Simulation summary

Compound	Symmetry	Case	measured	Functional	Remark	Result
PtZrSb2Br2	Pm	2D sheet, 2 layers	-	DFT (PBE)	-	calculated band-gap energy 0.00 eV
Pd2SrP2	I4/mmm	-	volume 17.48 Å³/atom (diffraction)	PET-MAD-S 1.6 (machine-learned potential)	-	average volume per atom 17.6 Å³ per atom
Ti3ZrHf4S16	P-3m1	-	-	r2SCAN+D3(BJ)	-	average volume per atom 21.2 Å³ per atom
calcite (CaCO3)	-	-	-	DFT (PBEsol)	-	direction-averaged hole mass mh (harmonic mean) 2.457 m0
SnBiSbSe4	-	Cd substituting for Bi in a sheet, 1 in 4	-	PBE+D3(BJ)	doubtful: it includes the strain energy of another functional's geometry	ΔE_sub 0.38 eV
Hf2CSn MAX phase	P6_3/mmc	Al_Sn defect, 1 in 8	-	DFT (PBEsol)	-	DOS near EF (about ±0.4 eV) 0.341 states/eV per atom
RuTiCa2Ba2O8	Amm2	-	-	HSE06 hybrid DFT	-	highest spin moment of any atom 1.138 μ_B
rock-salt SrO	Fm-3m	(001) surface plane, 13.0 Å film	-	DFT (PBE)	-	average nearest-neighbor distance 2.541 Å; film thickness measured between the outermost atomic centers 10.34 Å; minimum distance between any two atoms 2.509 Å
TiO2	Pnma	(001) surface plane, 13.5 Å film	TiO2 (phase not stated): electron affinity 3.9 eV	DFT (PBEsol)	-	E_vac − E_CBM 3.98 eV
Na2NiO2	C2/m	-	-	PBE0	-	calculated widest DOS gap near the Fermi level EF 4.014 eV; calculated energy gap between occupied and unoccupied states 4.014 eV
Ga3AlP4	P1	N substituting for P (site 4 of 4), 1 in 16	-	r2SCAN meta-GGA	-	a 3.813 Å; b-axis lattice constant 6.605 Å; unit cell dimension c 6.600 Å; average distance from the dopant site to its 4 nearest neighbors 2.031 Å; change in average atomic volume -3.554 %
2H-AlAuO2	-	(11-20) surface plane, 4.4 Å film	-	DFT (PBE)	-	ionization energy 4.97 eV
L12 CdPt3	-	V_Cd[0] defect, 32-atom cell	-	r2SCAN meta-GGA	-	avg. 1NN radial relaxation around the defect (+ outward, − inward) -0.072 Å; maximum host-atom displacement Δr_max 0.072 Å
NiCoTa2Si2	R3m	Ni_Si[0] defect (next to 3 Co and 1 Ni), 24-atom cell, from the pure elements	-	PET-OMat-S (machine-learned potential)	-	defect formation enthalpy ΔHf 1.23 eV
MnCoBaGe2	Fdd2	(010) surface plane, 5.3 Å film	-	DFT (PBE)	-	specific surface energy 0.90 J/m²
ZrGe2	Cmcm	(010) surface plane, 22.3 Å film	-	DFT (PBE)	doubtful: it includes the strain energy of another functional's geometry	specific surface energy 1.20 J/m²
WTaSe2Te2	P3m1	Cl substituting for Se (next to 3 W), 1 in 8	-	rev-vdW-DF2	-	a 3.484 Å; unit cell dimension c 13.33 Å; average distance from the dopant site to its 3 nearest neighbors 2.524 Å; change in average atomic volume -1.913 %
Bi2OS2	P4/nmm	2D sheet, 2 layers	-	PBE+D3	-	ionization energy 5.19 eV
CrRb2F6	Fm-3m	-	-	DFT (PBEsol)	-	calculated band-gap energy 0.00 eV
Ge2N2O	Cmc2_1	(010) surface plane, 5.8 Å film	-	HSE06@PBE	-	calculated band-gap energy 2.60 eV
B2TaNbO8	I-4m2	Ta_Nb[0] defect, 48-atom cell	-	DFT (PBE)	-	avg. 1NN radial relaxation around the defect (+ outward, − inward) 0.000 Å; maximum host-atom displacement Δr_max 0.002 Å
ReMoS4	Pm	-	-	DFT (PBE)	-	DOS near EF (about ±0.2 eV) 0.468 states/eV per atom
PbCoMn	P6_3/mmc	-	-	PET-OMat-S (machine-learned potential)	-	elastic stiffness constant C11 134.6 GPa; elastic stiffness constant C12 141.8 GPa; elastic stiffness constant C13 44.29 GPa; elastic stiffness constant C33 147.5 GPa; elastic stiffness constant C44 21.06 GPa
Nb2Hf4C3N3	Pm	V_Nb[0] defect (next to 4 C and 2 N), 24-atom cell	-	DFT (PBEsol)	-	avg. 1NN radial relaxation around the defect (+ outward, − inward) 0.068 Å; maximum host-atom displacement Δr_max 0.098 Å
Ga2InP3	P6_3mc	-	-	PET-OMAD-S (machine-learned potential)	-	average volume per atom 21.9 Å³ per atom
beta-ZrNCl	-	2D sheet, 1 layer	-	rev-vdW-DF2	-	energy of cleavage 0.23 J/m²
Pt3TeSSe4	Cm	(010) surface plane, 7.6 Å film	-	DFT-LDA	-	calculated band-gap energy 0.00 eV
Ta2CSe	Imm2	(010) surface plane, 6.4 Å film	-	r2SCAN meta-GGA	-	DOS near EF (about ±0.2 eV) 0.336 states/eV per atom
Heusler TiCo2Mn	Fm-3m	-	-	DFT (PBE)	-	DOS near EF (about ±0.2 eV) 0.472 states/eV per atom; average vF 3.081 10⁵ m/s; spin polarization P close to the Fermi level 64.24 %; highest spin moment of any atom 3.120 μ_B
Zn2HfGeO6	R3	-	-	DFT (PBE)	-	direction-averaged hole mass mh (harmonic mean) 3.613 m0
Ga4Te2SeS	Pm	sheet, 1 layer	-	DFT (PBE)	-	calculated band-gap energy 1.44 eV
ordered GeS0.5Te0.5	Cm	(010) surface plane, 4.0 Å film	-	DFT (PBE)	-	ionization energy 4.98 eV